Simulation summary

According to RPBE//rev-vdW-DF2, the dissociation of adsorbed CH3NC(CH3)NCH into adsorbed CH3NC(CH3)NC and H on Ru(0001) (remark: not checked against measurements) has a ΔE_rxn (species adsorbed separately) of -0.24 eV.
Measurements on IrSi (Pnma) find a work function of 5.08 eV (photoemission in UHV). According to optB88-vdW//rev-vdW-DF2, the (101) surface of IrSi in Pnma (outer planes as cut: Ir2/Ir2/Si/Si at depths of 0.0/1.7/1.9/2.5 Å, axes: 5.6 × 3.3 × 6.3 Å) (remark: not checked against measurements) has a WF of 5.13 eV.
At the r²SCAN level, an O atom (bonded to 2 In and 1 Ga; 2.46 Å from the defect) at interstitial H (charge +1; as a hydroxyl; nearest metals Zn at 2.4 Å, Ga at 2.5 Å, In at 2.8 Å, In at 2.9 Å and Zn at 2.9 Å) in amorphous InGaZnO4 (remark: such values missed their lab check; a learned potential made the glass; includes a lasting rearrangement of the glass; the sign means little, as η is near 1) shows a ¹⁷O quadrupole coupling constant (C_Q) of -5.07 MHz and a quadrupole asymmetry parameter η of 0.99.
According to HSE06 on r²SCAN geometries, a Ga atom (bonded to 4 O; 3.94 Å from the defect) at interstitial H (charge -1; as H on metal; nearest metals Ga at 1.6 Å, Ga at 1.7 Å, Ga at 2.5 Å, Ga at 2.6 Å and Ga at 3.2 Å) in amorphous Ga2O3 (remark: such values missed their lab check; a learned potential made the glass; usually not the lowest form at this charge) has a ⁷¹Ga C_Q of 18.4 MHz.
According to ωB97X-D3(BJ), gaseous Fe(CO)3(NH3) (name: amminetricarbonyliron) has a Fe–C interatomic distance (central atom to ligand) of 1.835 angstrom, an internuclear separation R(Fe–N) of 2.101 angstrom, a θ(C–Fe–C) of 98 degrees and a bond angle ∠(C–Fe–N) of 120 degrees.
At the HSE06 ΔSCF on r²SCAN+rVV10 geometries level, an O atom (in a molecule with no bond to the surface; bonded to H and P; donating an H bond to O) of intact adsorbed BuPO3H2 on amorphous SiO2 with 4.1 OH groups/nm² (θ = 0.69 nm⁻²) (remark: its lab check passed, but had no case like this; one small patch, and a learned potential made the glass; the surface is metastable, as it has a lower form) shows a BE(O 1s) relative to E_vac of the surface prior to adsorption (single-line experimental calibration) of 538.83 eV and an O 1s core-level shift with respect to the substrate line of 0.66 eV.
At the LAK level, Pd8In2Se in P4/mmm, No. 123 (geometry optimized at the r²SCAN level) shows a ρλ along the a axis at constant λ of 21.4 ×10⁻¹⁶ Ω m², a ρ₀λ product along c (constant mean free path approximation) of 36.0 ×10⁻¹⁶ Ω m² and a ratio λ/⟨σ⟩ of mean free path to direction-averaged conductivity (constant λ) of 24.7 ×10⁻¹⁶ Ω m².
According to PBEsol, wurtzite-structure ZnO with 33.3% of its cation sites occupied by Mg ((0001) film, +2% epitaxial strain, one Zn32Mg16O48 SQS supercell) (remark: not checked against measurements) has a longitudinal sound velocity v_33^D of 6.23 km s⁻¹.
According to PBE0-D3(BJ)//ωB97X-D3(BJ), gaseous SbI2 (name: antimony diiodide) (remark: not checked against measurements) has a vertical ionization energy of 7.75 eV and an adiabatic ionisation energy of 7.79 eV.
According to B3LYP-D4/C-PCM, aqueous-phase silicon–nitrogen bond hydrolysis assisted by H3PO4 in silicon nitride modeled as the Si(NHSiH3)2(NH2)-NH2 cluster (microsolvated by 3 extra waters, 1 mol/L etchant, associative route) (remark: this method missed its lab check; ωB97M-V's Si-N barriers are far below those from measured etch rates) has a Gibbs free energy at 25 °C of the upper point relative to the lower point (points taken from the ωB97M-V barrier) of 61.5 kJ/mol.
At the r²SCAN+rVV10 level, HfO2 with the monoclinic P21/c structure, Mg acceptors on 3.12% of the cation sublattice, O-site vacancies (1.56%) providing charge compensation (epitaxially strained to the (001) plane of the polar phase at +2% biaxial strain, in its own lowest-energy orientation, single Hf31MgO63 SQS) (remark: not checked against measurements) shows a tr(ε^S)/3 (static, relative) of 16.9, an ε_r,⊥ (static, clamped), long axis and twofold axis in the film's plane of 19.1, an average ion-clamped dielectric constant ε_∞ of 4.49, a smallest eigenvalue of the static ε_r tensor at zero strain change of 14.3, an intermediate principal component of the static permittivity tensor (clamped) of 17.3 and a largest eigenvalue of the static dielectric tensor at fixed strain of 19.2.
At the rev-vdW-DF2 level, CH3F on the (321) surface of molybdenum shows an adsorption zero-point energy difference, adsorbed minus free state of 0.03 eV, a Bader charge on the adsorbate (net) of -0.05 e, an adsorption-induced work function change at a coverage of one adsorbate per 1.11 nm² of -0.51 eV and a maximum harmonic vibrational wavenumber of the adsorbate of 3078 cm⁻¹.
According to LAK on r²SCAN geometries, 4H-SiC (P63mc) with Ge on 0.781% of the Si sites (3.8×10²⁰ cm⁻³) (periodic array of neutral dopants, site beside 4 C (hexagonal), at the undoped r2SCAN lattice, site symmetry 3m, no spin-orbit coupling) (remark: not checked against measurements; another form is close in energy, and other methods may prefer it) has a ΔE_VBM (doped minus undoped, host cores aligned) of 0.003 eV, a Bloch spectral weight of the VB edge of 100 %, a Ge character at the top of the valence band of 0.4 %, a dopant-induced CB edge shift (host-core reference) of 0.005 eV, a CBM spectral weight of 99 % and a projection of the CBM state onto Ge of 0.5 %.
Experimentally, Ge (Fd-3m) has a defect level above the valence band of 0.2 eV (for Pt, acceptor, second of three levels) and a defect level below the conduction band of 0.2 eV (for Pt, second acceptor level). At the DD-r²SCAN level, platinum at a substitutional site (PtGe) in Ge-I (N↑ − N↓ equivalent to 1 μB at q = -1 and 0 μB at q = -2) (remark: the spin is unsure) shows a charge-state transition level (-/2-) referenced to the VBM of 0.66 eV and a charge-state transition level (-/2-) under the CBM of 0.05 eV.
At the r²SCAN level, an O atom (bonded to 2 In and 2 Ga; to 1 In, 2 Ga and 1 Zn without the defect; 3.96 Å from the defect) at interstitial H (charge -1; as H on metal; nearest metals Zn at 1.6 Å, In at 2.3 Å, In at 2.6 Å, Ga at 3.4 Å and In at 3.6 Å) in amorphous mixed oxide of indium, gallium and zinc in the atomic proportions 2:2:1 (remark: not checked against measurements; a learned potential made the glass; usually not the lowest form at this charge; without the cell's charged background, about 0.2 eV higher per unit of positive charge; with the core hole its sign may differ) shows a ΔE_B(O 1s, initial state) with respect to the pristine-film O average of 0.05 eV and an initial-state O 1s core-level binding energy shift relative to the same atom in the defect-free structure of -0.16 eV.
At the HSE06 on r²SCAN+rVV10 geometries level, zinc blende Al0.67Sc0.33N with Ge on 6.25% of the cation sites and compensating vacancies on 2.08% of the cation sites (stress-free, one quasi-random Al28Sc16Ge3N48 cell) (remark: not checked against measurements) shows an energy difference from the wurtzite phase, E − E_wurtzite of 104.7 meV per formula unit.
According to r²SCAN, Cl at the Rh/TaN coincidence phase boundary, (111) plane of Rh against the N-terminated (0001) plane of WC-type TaN (1 solute per 1.00 nm², 16:13 surface unit cell match, twist angle 13.9°, TaN strain 1.5% and 1.5%) (remark: this method missed its lab check; an idealized interface, with no sites tried inside the TaN; the fracture surfaces are metastable; the host has moments that may be an artifact) has a free-surface minus interface segregation energy per solute atom (Rice-Wang, negative = embrittling), with the solute on the Rh fracture surface of -3.38 eV and a ΔW_sep (solute on the Rh fracture surface) of -0.54 J/m^2.
According to B2GP-PLYP-D3(BJ)//ωB97X-D3(BJ), the gas-phase ion-pair formation e⁻ + GaCl(NMe2)2 → GaCl(NMe2)⁻ + NMe2⁺ + e⁻ (remark: not checked against measurements; a ground state's spin is unsure; the ion is taken intact, though it has a lower isomer) has a thermodynamic threshold (T = 0 K) of 9.67 eV.
At the scalar-relativistic CCSD(T) level, an isolated pair of neutral Fe and Hg atoms (lowest electronic state found, relative to the separate atoms) (remark: not checked against measurements) shows an energy relative to the separated atoms at R = 0.35 Å of 7476.3 eV, an energy relative to the separated atoms at R = 0.8 Å of 448.7 eV, an energy relative to the separated atoms at R = 0.9 Å of 274.3 eV, an energy relative to the separated atoms at R = 1 Å of 174.8 eV, an energy relative to the separated atoms at R = 1.2 Å of 75.53 eV and an energy relative to the separated atoms at R = 1.3 Å of 50.91 eV.
At the r²SCAN ΔSCF on r²SCAN+rVV10 geometries level, a surface Ti atom (bonded to 5 Si, and to Cl of the adsorbate; 0.1 Å above the adsorbate-free surface's top heavy atom) beside adsorbed atomic Cl on clean C54 TiSi2(001) surface (θ = 0.64 nm⁻²) (remark: its lab check passed, but had no case like this; the thin slab distorts; the surface is metastable, as it has a lower form; includes a rearrangement of the slab; its calibration, in a metal, may not carry over; a bond of the surface opens) shows an E_B(Ti 2p3/2) (E_F = 0, calibrated to one experimental line) of 454.14 eV.
According to transition-state theory on rev-vdW-DF2//r²SCAN+rVV10, the reaction N-H* + MoOF4 → N-MoOF3* + HF at a full inhibitor layer of acetic acid (bound by AcOH + NH2* → C2H3O2* + NH3; 4.3 per nm²) on NH2/NH-terminated amorphous Si3N4 (4.3 NH2/nm², 4.3 NH/nm²) (1.16 nm² supercell, gas pressure 10 Pa) (remark: not checked against measurements; a structure isn't fully relaxed; from a constrained structure, not a true saddle; its edge-sharing tetrahedra may be unusually reactive; one patch of a glass that a learned potential made; the slab has a lower form; with estimated vibrations) has an Arrhenius activation energy of the surface reaction starting from the adsorbed state at 400 °C of 1.35 eV, a decadic logarithm of the rate coefficient in s⁻¹ for reaction out of the adsorbed state at 400 °C of 3.1, a log10 of the rate constant of the reverse reaction in s⁻¹ at 400 °C of 7.2 and a log10 of the reactive sticking coefficient at 400 °C of -5.5.
At the RPBE//rev-vdW-DF2 level, the reaction cyclo[C(CCH3)CHCHCHCH]* → cyclo[C(CCH3)CCHCHCH]* + H* on Si-terminated CoSi2(111) shows a reaction barrier measured from the adsorbed reactant of 0.36 eV.
According to r²SCAN+rVV10, initially bare RuO2(110), after replacing 0.9 O per nm² by 2 Cl each (1.18 nm² cell) has a Q_Bader (mean) of added Cl bound to 2 Ru of -0.46 e and an average Cl–Ru distance for added Cl with 2 bonded Ru neighbours of 2.391 angstrom.
According to HSE06 + Boltzmann transport with a constant mean free path, filled β-Mn-type Mo3Pt2N (geometry optimized at the r²SCAN level) (remark: the same calculation in r2SCAN missed its lab check) has a Hall carrier concentration n_H at 295 K (from the magnitude of the mean R_H) of 0.347 ×10²² cm⁻³ and a 295 K Hall mobility per nm of MFP of 2.46 cm²/(V s).
At the PBE0-D3(BJ)//ωB97X-D3(BJ) level, the gas-phase dissociative ionization e⁻ + MoCl3(PMe3) → MoCl3⁺ + PMe3 + 2 e⁻ (remark: not checked against measurements; a ground state's spin is unsure) shows a thermodynamic threshold (T = 0 K) of 10.54 eV.
According to PBEsol + Landauer transport, P at the grain boundary of a Σ5 (001) twist bicrystal of fcc Ir (replacing Ir, 1.35 solute atoms per nm²) (remark: the same calculation in r2SCAN missed its lab check on pure metals' clean boundaries; may not be converged) has a ΔRA relative to the clean boundary of 0.069 fΩ m², an ASR (area-specific resistance) of 0.670 fΩ m², a ⟨R⟩, average electron reflection probability of 57.8 % and an area-normalized Landauer conductance of 0.8625 ×10¹⁵ S/m².
At the rev-vdW-DF2 level, the (211) surface of Mo3Al in Pm-3n (outer planes as cut: Mo2/Mo2/Al2Mo2/Mo2 at depths of 0.0/1.0/1.5/2.0 Å) (remark: not checked against measurements) shows a WF of 4.02 eV.
At the scalar-relativistic r²SCAN level, a neutral V atom interacting with a neutral As atom in vacuum (energetically most favorable electronic state identified) shows an ε_HOMO(R = 0.25 Å) of -5.42 eV, an ε_HOMO(R = 0.3 Å) of -4.96 eV, an ε_HOMO(R = 0.35 Å) of -4.80 eV, an ε_HOMO(R = 0.4 Å) of -5.81 eV, an ε_HOMO(R = 0.45 Å) of -5.28 eV and an ε_HOMO(R = 0.5 Å) of -4.94 eV.
When GaP (F-43m) is measured, the defect level above the valence band is 1 eV (for Ti, donor). According to HSE06, substitutional titanium on the gallium site (TiGa) in zinc-blende GaP in F-43m, No. 216 (minimum-energy configuration at every charge state) (remark: not checked against measurements) has a charge-state transition level (+/0) referenced to the VBM of 0.57 eV, a pressure derivative of the (+1/0) level position above the valence-band maximum of 4 meV/GPa and a d[E_C − ε(+1/0)]/dP of -24 meV/GPa.
According to optB86b-vdW on r²SCAN geometries, Mn migration by the interstitial mechanism in TiAlN2 in I41/amd (an ordered alloy) has a Mn magnetic moment at the saddle point of 0.79 μ_B.
According to HSE06, substitutional indium on the hafnium site (InHf) in monoclinic HfO2 (charge 0, spin 1/2, about C1 symmetry, nucleus: Hf with 7 O at 2.05 to 2.25 Å, 2.11 Å from the atom with the most spin) (remark: a lower, rearranged state exists; the isotropic part lacks core polarization) has a smallest-magnitude principal value of the ¹⁷⁷Hf hyperfine tensor of -15.0 MHz, a principal component of A(¹⁷⁷Hf) with the second-largest magnitude of -15.5 MHz and a hafnium-177 hyperfine interaction tensor eigenvalue farthest from zero of -17.2 MHz.
At the HSE06 on r²SCAN geometries level, a Zn atom (neighbours O at 1.91, 1.97 and 1.99 Å; H at 1.79 Å; nearest metal In at 2.94 Å; 1.79 Å from the defect) at an O vacancy holding two H (charge +1; as two H on metals; the missing O was bonded to 3 In and 1 Zn; nearest metals In at 2.0 Å, Zn at 2.1 Å, In at 2.3 Å, In at 2.5 Å and Zn at 3.6 Å) in amorphous mixed oxide of indium, gallium and zinc in the atomic proportions 2:1:2 (remark: a learned potential made the glass; the structure isn't a minimum in HSE06; the isotropic part lacks core polarization; this form is never the stable one in HSE06) shows an isotropic value of the ⁶⁷Zn hyperfine A tensor of 1.1 MHz, a smallest-magnitude ⁶⁷Zn A-tensor principal component of 0.0 MHz, a ⁶⁷Zn hyperfine coupling A_yy (intermediate-magnitude principal value) of -0.9 MHz and a principal ⁶⁷Zn HFCC (largest in magnitude) of 4.2 MHz.